r2SCAN+D4 gives chalcopyrite CdGeAs$_{2}$ an isotropic shear modulus of 31.3 GPa, an isotropic Young's modulus of 80.6 GPa, an isotropic Poisson's ratio of 0.288, an elastic constant C11 of 94.6 GPa, an elastic constant C12 of 48.4 GPa and an elastic constant C13 of 50.7 GPa. In experiments on it, the shear modulus is 28 GPa, the Young's modulus is 76 GPa, the Poisson's ratio is 0.315, the C11 is 98 GPa (single crystal), the C12 is 59.6 GPa (chalcopyrite, single crystal, 290 K, ultrasonic wave velocity) and the C13 is 59.6 GPa (single crystal).
HSE06+D3 gives α-BiB$_{3}$O$_{6}$ [#5] an isotropic shear modulus of 35.2 GPa, an isotropic Young's modulus of 87.0 GPa, an isotropic Poisson's ratio of 0.236, an elastic constant C11 of 235 GPa, an elastic constant C12 of 69.6 GPa and an elastic constant C13 of 72.8 GPa.
r2SCAN+D3 gives Ba$_{3}$Gd$_{2}$P$_{4}$S$_{16}$ [#60] a lattice constant a of 19.126 Å, a lattice constant b of 10.268 Å and a lattice constant c of 12.652 Å. Experimentally, it has a = 19.127, b = 10.28, c = 12.648 Å (293 K, diffraction, on the paper's own axes).
r2SCAN meta-GGA gives cerussite (PbCO3) [Pnma] a lattice constant a of 6.099 Å, a lattice constant b of 5.188 Å and a lattice constant c of 8.548 Å. In experiments on it, a = 5.182, b = 8.495, c = 6.144 Å (aragonite type, single crystal, 300 K, Pmcn setting, single-crystal XRD, on the paper's own axes).
r2SCAN with independent particles and HSE06's gap, where absorption reaches 1 per μm predicts that Cu4O3 [I41/amd] (on the r2SCAN structure) has a calculated optical gap of 2.57 eV. As measured, Cu4O3 (paramelaconite, I41/amd) has an optical gap of 1.75 eV (298 K, approximate, sputtered film, direct allowed transition assumed, Tauc plot).
G₀W₀@PBE gives TlHgCl$_{3}$ [#62] (on the r2SCAN+rVV10 structure) a calculated least direct gap of 4.03 eV. When TlHgCl3 (Pnma) is measured, the band gap is 2.74 eV (single crystal, 292 K, optical absorption edge).
PBE0 gives CaFe4Sb12 [Im-3] (remark: in its own antiferromagnetic order) a net moment of 0.00 μB per atom.
HSE06 hybrid DFT gives bütschliite K$_{2}$Ca(CO$_{3}$)$_{2}$ an elastic constant C33 of 48.5 GPa, an elastic constant C44 of 14.2 GPa and an elastic constant C66 of 40.8 GPa.
BLYP predicts that YAG (Y3Al5O12) [Ia-3d] has a volume of 11.3 Å³ per atom. In the lab, it shows a volume of 10.77 Å³/atom (293 K, diffraction).
G₀W₀@PBE gives defect chalcopyrite HgIn$_{2}$Te$_{4}$ (on the r2SCAN+rVV10 structure) a calculated least direct gap of 1.23 eV. As measured, it has a band gap of 0.86 eV (defect chalcopyrite, 298 K, structure assignment uncertain).
r2SCANh predicts that Zn$_{2}$In$_{2}$S$_{5}$ [#160] has an energy of formation of -0.81 eV per atom.
HSE06 hybrid DFT predicts that La$_{5}$Si$_{3}$ [#140] has a spin moment of La of 0.35 μB.